formula & symmetry & system & theory & calculated Eg [eV] & experiment \\
\hline
ordered Rb₀.₅Na₀.₅MgF₃ & P4mm & - & PBE0 & 9.57 & - \\
magnesium tin chloride Mg₂SnCl₆ & P3̄1m & - & hybrid DFT (HSE06) & 4.12 & - \\
B1 La1 Mo1 O6 & P2₁ & - & hybrid DFT (HSE06) & 5.27 & - \\
magnesium bismuth iodide Mg₂BiI & P3̄m1 & - & hybrid DFT (HSE06) & 1.24 & - \\
ordered Ga₀.₅Al₀.₅N & Pmc2₁ & - & hybrid DFT (HSE06) & 4.38 & - \\
B3AsP2 & R3m & - & hybrid DFT (HSE06) & 1.75 & - \\
potassium palladium telluride KPd₂Te₃ & R3̄m & - & r2SCAN+rVV10 & 0.20 & - \\
Ac1 S1 Sb1 Te3 & P4/nmm & - & r2SCAN+rVV10 & 0.00 & - \\
tantalum chromium boride Ta₂CrB₆ & P6/mmm & - & DFT (PBEsol) & 0.00 & - \\
Ca₃BC₂H & P4/mmm & - & DFT (r2SCAN) & 0.00 & - \\
ordered Cs₀.₅Li₀.₅Br & P4/nmm & - & DD-RSH-CAM with spin-orbit coupling & 7.36 & - \\
As3 Hf2 K1 O12 & R3̄c & - & hybrid DFT (HSE06) & 6.31 & - \\
BaMgGa intermetallic & P4/nmm & - & DFT (r2SCAN) & 0.00 & - \\
nickel beryllium hydride Ni₅Be₃H & P4/mmm & - & DFT (r2SCAN) & 0.00 & - \\
lithium platinum fluoride Li₂PtF₆ & P3̄1m & - & DFT (r2SCAN) & 2.91 & - \\
niobium cobalt silicide Nb₄CoSi & P4/mcc & - & DFT (r2SCAN) & 0.00 & band gap = 0 eV (a metal, no gap) \\
IrI2Cl & C2/m & - & hybrid DFT (HSE06) & 2.28 & - \\
N2 Na3 O2 Tc1 & Fmm2 & - & an optimally tuned hybrid with spin-orbit coupling & 4.64 & - \\
thallium silver cadmium selenide TlAgCdSe₂ & I4̄m2 & - & hybrid DFT (HSE06) & 1.47 & - \\
Cd2SBr2 & R-3m & - & HSE06+D3 & 2.94 & - \\
Al7 Li1 N10 Si2 & P2₁ & - & DD-r2SCANH & 6.53 & - \\
C1 Na2 O3 & C2/m & - & hybrid DFT (HSE06) & 5.80 & - \\
Br5 Cl3 Ta1 Tl1 & P1 & - & hybrid DFT (HSE06) & 2.64 & - \\
Pd₂AuCdTl₂ intermetallic & Cmmm & NSP calculation & DFT (r2SCAN) & 0.00 & - \\
ordered Rb₀.₅Na₀.₅NbO₃ & R3 & - & r2SCAN+rVV10 & 2.81 & - \\
Fe₃Pd intermetallic & Fm3̄m & - & DFT (r2SCAN) & 0.00 & - \\
Cs1 S2 Sb1 & C2/c & - & DFT (r2SCAN) & 2.11 & - \\
stannite Cu2HgSnSe4 & I-42m & - & hybrid DFT (HSE06) & 0.35 & band gap = 0.17 eV (stannite, 300 K, direct) \\
I1 In1 Te1 & P3m1 & start: r²SCAN & GW (G0W0 from r2SCAN) & 2.35 & - \\
FeRhIr4 & Cmmm & - & DFT (r2SCAN) & 0.00 & - \\
Br4 O4 Th3 & C2/m & - & hybrid DFT (HSE06) & 5.40 & - \\
Cl1 K3 S3 & Ama2 & - & r2SCAN+rVV10 & 1.79 & - \\